{"formula": "FeB-type BTi", "measured": "volume = 10.67 Å³/atom (diffraction)", "xc": "DFT-PBEsol", "volume [Å³ per atom]": 10.4}
{"formula": "vaesite (NiS₂)", "xc": "RPBE", "remark": "in its own antiferromagnetic order", "magnetization M [μ_B/atom]": 0.00}
{"formula": "CdI2-type FeI₂", "measured": "cohesive energy = 2.47 eV per atom (heats of formation)", "xc": "DFT-r2SCAN", "cohesive energy per atom [eV per atom]": 2.72}
{"formula": "PdSe", "sg": "P42/mbc", "measured": "volume = 19.50 Å³/atom (153 K, diffraction)", "xc": "r2SCAN+D4", "volume [Å³ per atom]": 19.9}
{"formula": "skutterudite CeFe₄P₁₂", "xc": "rev-vdW-DF2", "Ce spin moment [μ_B]": 0.00}
{"formula": "hcp Tl", "measured": "a = 3.457, c = 5.525 Å (hcp, 291 K, 99.995% pure)", "xc": "DFT-r2SCAN", "lattice parameter along the a axis [Å]": 3.540, "cell parameter along the c axis [Å]": 5.548}
{"formula": "cotunnite-type H₂Sr", "sg": "#62", "measured": "a = 6.382, b = 3.874, c = 7.322 Å (powder X-ray diffraction, on the paper's own axes)", "xc": "DFT-HSE06", "lattice parameter along the a axis [Å]": 6.347, "lattice parameter b [Å]": 3.843, "cell parameter along the c axis [Å]": 7.296}
{"formula": "413 MAX phase AlN₃Ti₄", "measured": "a = 2.988 Å (powder, X-ray diffraction)", "xc": "optB88-vdW", "lattice parameter along the a axis [Å]": 2.991, "cell parameter along the c axis [Å]": 23.409}
{"formula": "PdCrO2", "sg": "R-3m", "xc": "optB86b-vdW", "shear modulus of a randomly oriented polycrystal [GPa]": 63.3, "isotropic Young's modulus [GPa]": 170, "polycrystalline Poisson's ratio ν": 0.340, "elastic stiffness constant C11 [GPa]": 220, "elastic stiffness constant C12 [GPa]": 101, "elastic stiffness constant C13 [GPa]": 146}
{"formula": "orthorhombic BCr", "measured": "volume = 8.55 Å³/atom (diffraction)", "xc": "PET-OMat (a learned potential that was trained on PBE), at its own relaxed structure and not DFT's", "volume [Å³ per atom]": 8.3}
{"formula": "Co₃Lu", "sg": "#166", "xc": "r2SCAN+rVV10", "magnetization M [μ_B/atom]": 1.05}
{"formula": "LuAg2", "sg": "I4/mmm", "measured": "a = 3.628, c = 9.113 Å (MoSi2 type)", "xc": "optB88-vdW", "lattice parameter along the a axis [Å]": 3.662, "cell parameter along the c axis [Å]": 9.106}
{"formula": "CGeV₂", "sg": "#194", "xc": "rev-vdW-DF2", "shear modulus of a randomly oriented polycrystal [GPa]": 104, "isotropic Young's modulus [GPa]": 264, "polycrystalline Poisson's ratio ν": 0.265, "elastic stiffness constant C11 [GPa]": 295, "elastic stiffness constant C12 [GPa]": 126, "elastic stiffness constant C13 [GPa]": 139}
{"formula": "olivine-type LiNiO₄P", "xc": "BLYP", "remark": "the highest polar mode's", "TO phonon frequency at Γ [cm-1]": 1052}
{"formula": "L12 Pt₃Sc", "xc": "vdW-DF3-opt2", "magnetization M [μ_B/atom]": 0.00}
{"formula": "cubic Cl₃MnTl", "measured": "Cl3MnTl (phase not stated): ordered moment = 4.7 μB (for Mn, 4.2 K, neutron diffraction)", "xc": "DFT-r2SCAN", "Mn spin moment [μ_B]": 4.38}
{"formula": "Bi12SiO20", "sg": "I23", "measured": "band gap = 3.25 eV (sillenite, single crystal)", "xc": "r2SCAN+rVV10, corrected for spin-orbit coupling", "computed band gap Eg [eV]": 2.54}
{"formula": "CsCl-type AlIr", "measured": "a = 2.977 Å (B2)", "xc": "PBE0", "lattice parameter along the a axis [Å]": 2.984}
{"formula": "Eu3In2P4", "sg": "Pnnm", "measured": "volume = 25.59 Å³/atom (90 K, diffraction)", "xc": "LAK", "volume [Å³ per atom]": 26.5}
{"formula": "Rh₃Ti", "sg": "#221", "measured": "Debye temperature = 526 K (calorimetric)", "xc": "OFR2", "vL [km s⁻¹]": 6.44, "shear-wave speed [km s⁻¹]": 3.62, "Debye characteristic temperature [K]": 495}
{"formula": "B₄Be₄Na₂O₁₁", "sg": "#1", "xc": "rVV10", "volume [Å³ per atom]": 9.8}
{"formula": "BiClO₂Pb", "sg": "#63", "case": "at the r²SCAN equilibrium geometry", "measured": "optical gap = 2.45 eV (at an unstated temperature, by diffuse reflectance, on a powder)", "xc": "LC-ωPBE", "computed minimum direct energy gap [eV]": 7.72}
{"formula": "M-type hexaferrite Fe₁₂O₁₉Sr", "measured": "smallest direct gap = 1.7 eV", "xc": "rVV10", "computed band gap Eg [eV]": 0.00}
{"formula": "ThOTe", "sg": "P4/nmm", "xc": "HSE06+D3", "formation energy from the elements [eV per atom]": -2.89}
{"formula": "Bi₂PbS₄", "sg": "#62", "measured": "bulk modulus = 43.9 GPa (galenobismutite, single crystal, single-crystal X-ray diffraction)", "xc": "PBE0, Reuss's bound, as under hydrostatic pressure", "remark": "it relaxed far from the starting structure", "K0 [GPa]": 23}
{"formula": "B₂BaCuO₅", "sg": "#5", "case": "at the r²SCAN equilibrium geometry", "xc": "DFT-HSE06", "remark": "on the structure from r²SCAN, of the electrons alone, at long wavelengths", "RI": 1.71, "optical birefringence": 0.180}
{"formula": "CsLaO₁₂P₄", "sg": "#4", "case": "at the r²SCAN equilibrium geometry", "xc": "B3LYP", "computed band gap Eg [eV]": 7.44}
{"formula": "zinc-blende BP", "sg": "F-43m", "measured": "C44 = 190 GPa (single crystal, picosecond interferometry at room temperature)", "xc": "BLYP", "elastic stiffness constant C33 [GPa]": 328, "elastic stiffness constant C44 [GPa]": 178, "elastic stiffness constant C66 [GPa]": 178}
{"formula": "sulvanite Cu3VS4", "sg": "P-43m", "measured": "a = 5.38 Å (H2_4, diffraction)", "xc": "MS2", "lattice parameter along the a axis [Å]": 5.367}
{"formula": "Na2In2GeS6", "sg": "Cc", "measured": "volume = 25.07 Å³/atom (293 K, diffraction)", "xc": "PBE+D3", "volume [Å³ per atom]": 24.7}
{"formula": "CuDyGe", "sg": "#186", "xc": "BEEF-vdW", "volume [Å³ per atom]": 19.2}
{"formula": "carlinite (STl₂)", "measured": "a = 12.12, c = 18.175 Å (carlinite)", "xc": "SCAN", "lattice parameter along the a axis [Å]": 12.344, "cell parameter along the c axis [Å]": 18.467}